Calculated properties

In₅SbSe₂Te₇ (No. 156) (keeping the Bi₅SbSe₂Te₇ lattice) was studied in r2SCAN+D3(BJ), where its N(E) within ~0.4 eV of EF equals 0.317 states/eV per atom. FeCoPtPd (Pmmm) (on the lattice of FeCoPtNi) was studied in PBEsol, where its N(E) within ~0.2 eV of EF equals 0.648 states/eV per atom, its ⟨vF⟩ equals 4.262 10⁵ m/s, its spin polarization near EF equals -31.90 % and its max. atomic spin moment ms equals 2.853 μB. ordered Hf₀.₂Zr₀.₈N (No. 87) (-1.5% uniaxial strain parallel to [001]) was studied in PBE, where its N(E) within ~0.2 eV of EF equals 0.311 states/eV per atom. Within PBEsol, Na₃BiO₄ (No. 65) (under biaxial strain of -2.4% in the (001) plane, other dimensions fixed) is found to have a calculated lowest direct band-gap energy E_dir of 1.001 eV. Experiment gives unstrained Na3BiO4 (monoclinic, P2/c) a band gap of 2.61 eV (powder). LiIrGa2 (Fm-3m) (+3% biaxial strain in the (001) plane) was studied in r2SCAN (remark: doubtful), where its strain energy equals 5.175 meV atom⁻¹. SnSi4C5 (Imm2) (-3% biaxial strain in the (001) plane) was studied in GFN1-xTB (tight binding), where its average volume per atom equals 11.2 Å³/atom. Within PBEsol, LiGa (No. 227) (remark: doubtful) is found to have an average volume per atom of 14.9 Å³/atom. As measured, it has a volume of 14.67 Å³/atom (diffraction). Within PET-OMat-S (machine-learned potential), WNb3 (P4/mmm) (on the lattice of WMo3) is found to have a bulk modulus B0 of 312 GPa. Within MACE-MPA-0 (machine-learned potential), PtNi₇Ge₂Si₆ (No. 6) (biaxially strained by +2.4% in the (010) plane) is found to have a strain energy of 5.899 meV atom⁻¹ and a ⟨σ∥⟩ (tension positive) of 3.043 GPa. rock-salt zirconium nitride (uniaxial [110] strain of -2.4%, laterally clamped) was studied in PBEsol, where its N(E) within ~0.2 eV of EF equals 0.313 states/eV per atom, its ⟨vF⟩ equals 10.47 10⁵ m/s, its strain energy equals 10.08 meV atom⁻¹ and its uniaxial stress (+ tensile, − compressive) equals -11.87 GPa. WHfIr2O8 (Pmmm) was studied in TPSS (remark: doubtful: it includes the strain energy of another functional's geometry), where its ΔHf equals -1.67 eV per atom. Within PBEsol, ordered Sn₀.₅Si₀.₅O₂ (No. 20) (biaxially strained by -1% in the (001) plane) is found to have an electron effective mass of 0.52 m_e.